Simulation summary

Task: estimate the DFT (r2SCAN) result for a (110)-oriented Ag₂GeTe₄Zn surface (I4̄, No. 82).
Answer: surface energy σ 0.42 J m-2

Q: What does DFT (r2SCAN) give for N₉OP (P2₁/c, No. 14)?
A: The r2SCAN-calculated ε_inf is 2.55.

Q: What does hybrid DFT (HSE06) give for Ba₂Pd₃Si₅ (Ibam, No. 72)?
A: The calculated energy band gap is 0.00 eV.

Task: estimate the DFT (r2SCAN) result for AgAlCd₂Se₄ (I4̄2m, No. 121).
Answer: shear modulus μ 17 GPa and tensile modulus 45 GPa

Task: estimate the DFT (r2SCAN) result for a (102̄)-oriented As₃Li₅Ti surface (P2₁/c, No. 14).
Answer: surface energy σ 0.59 J m-2

Task: estimate the r2SCAN+rVV10 result for the (110) surface of Sb6O13 (Imm2).
Answer: surface energy σ 0.97 J m-2

Task: estimate the DFT (r2SCAN) result for a (001)-oriented Ba₂NiZn surface (Amm2, No. 38) (spin polarisation off).
Answer: surface energy σ 0.20 J m-2

Q: What does DFT (r2SCAN) give for a (101̄1)-oriented CuLa₃S₇Si surface (P6₃, No. 173)?
A: The surface energy σ is 0.76 J m-2.

Q: What does DFT (r2SCAN) give for KO2 (C2/c)?
A: The calculated energy band gap is 0.79 eV.

Q: What does DFT (r2SCAN) give for YFeO3 (P63/mmc)?
A: The formation energy per atom is -2.77 eV atom⁻¹.

Q: What does DFT (r2SCAN) give for B₄Co₆HfLa (Pmmm, No. 47)?
A: The calculated energy band gap is 0.00 eV.

Q: What does hybrid DFT (HSE06) give for Cu2InAlSe4 (I-4)?
A: The net magnetization is 0.00 μB per atom.

Task: estimate the DFT (r2SCAN) result for orthorhombic tungsten monoboride.
Answer: formation energy per atom -0.36 eV atom⁻¹
When WB (tetragonal, I41/amd) is measured, the formation enthalpy is -66.1 kJ/mol (298 K).

Task: estimate the hybrid DFT (HSE06) result for Al2SiS (I-42d).
Answer: calculated energy band gap 1.74 eV

Q: What does r2SCAN+U give for defect chalcopyrite cadmium gallium sulfide?
A: The calculated density is 3.95 g cm⁻³ and the E_compound − E_competing phases is -30 meV/atom.
When it is measured, the density is 4.03 g/cm³ (defect chalcopyrite).

Task: estimate the DFT (r2SCAN) result for hexagonal magnesium diboride.
Answer: bulk modulus 153 GPa
Experimentally, it has a bulk modulus of 151 GPa (X-ray powder diffraction in diamond anvil cell).

Task: estimate the r2SCAN+rVV10 result for a (101̄3)-oriented AlGeTe₃ surface (P3̄1m, No. 162).
Answer: surface energy σ 0.24 J m-2

Q: What does DFT (r2SCAN) give for CuCrZrSe4 (Imma)?
A: The shear modulus μ is 31 GPa and the tensile modulus is 81 GPa.

Q: What does r2SCAN+rVV10 give for β-K2Te2 (P63/mmc)?
A: The atomic volume is 40.6 Å3/atom.
In experiments on K2Te2 (P63/mmc), the volume is 42.70 Å³/atom (diffraction).

Task: estimate the DFT (r2SCAN) result for Hf6Co8Be15 (Fm-3m).
Answer: atomic volume 11.4 Å3/atom

Q: What does DFT (r2SCAN) give for a (111̄)-oriented HfO₄W surface (P2/c, No. 13) (remark: perhaps lowered by a distortion)?
A: The surface energy σ is 0.87 J m-2.

Task: estimate the DFT (r2SCAN) result for the (11-20) surface of hexagonal antiperovskite Ba3SbN (P63/mmc).
Answer: surface energy σ 0.57 J m-2

Q: What does DFT (r2SCAN) give for a (001)-oriented HgOZr₃ surface (Cmcm, No. 63)?
A: The surface energy σ is 1.74 J m-2.

Q: What does DFT (r2SCAN) give for Cu₂MnSiTe₄ (I4̄2m, No. 121)?
A: The maximum magnetic moment on an individual atom is 4.36 μB, the volume magnetization μ0M is 0.00 T and the FM stabilisation energy against the most favourable competing order is -8 meV per magnetic atom.

Q: What does DFT (r2SCAN) give for a (101̄0)-oriented Ni₅Th surface (P6/mmm, No. 191)?
A: The surface energy σ is 2.10 J m-2.

Task: estimate the DFT (r2SCAN) result for the (001) surface of HfVGe (I4/mmm).
Answer: surface energy σ 2.03 J m-2

Task: estimate the DFT (r2SCAN) result for Te₈Ti₅ (C2/m, No. 12).
Answer: net magnetization 0.00 μB per atom

Task: estimate the DFT (r2SCAN) result for O₂SnV (C2/m, No. 12).
Answer: calculated density 6.17 g cm⁻³, E_compound − E_competing phases 129 meV/atom, cohesive energy Ec 5.29 eV atom⁻¹ and density of states at the Fermi energy 0.15 per eV per atom

Q: What does hybrid DFT (HSE06) give for columbite-type magnesium metavanadate?
A: The modulus of elasticity (HSE06) is 153 GPa, the shear modulus μ is 58 GPa and the bulk modulus calculated with the HSE06 hybrid functional is 142 GPa.

Q: What does r2SCAN+U give for BaCuB2O5 (C2) (remark: the magnetic order is undecided)?
A: The maximum magnetic moment on an individual atom is 0.70 μB, the volume magnetization μ0M is 0.10 T and the FM stabilisation energy against the most favourable competing order is 0.0 meV per magnetic atom.

Q: What does r2SCAN+U give for AlMoO₇V (Pnma, No. 62)?
A: The shear modulus μ is 41 GPa and the tensile modulus is 106 GPa.

Q: What does DFT (r2SCAN) give for a (010)-oriented GaOZr₃ surface (Cmcm, No. 63)?
A: The vacuum work function is 3.51 eV.